(010)-oriented SrCaSi surface (space group Pnma), 9.8 Å film by HSE06@PBE -> calculated minimum direct band gap 0.717 eV
monoclinic InSe, atomically thin sheet, 1 layer by LDA -> calculated minimum direct band gap 2.039 eV [expt.: bulk InSe (hexagonal layered): smallest direct gap = 1.4 eV]
low cristobalite (SiO2), (001) face, 10.6 Å film by HSE06@PBE -> calculated minimum direct band gap 5.629 eV [expt.: bulk SiO2 (P42/mnm): optical gap = 8.75 eV (single crystal, 290 K, optical absorption threshold)]
(100)-oriented In2GaP3 surface (space group Imm2), 4.0 Å film by HSE06@PBE -> calculated minimum direct band gap 2.546 eV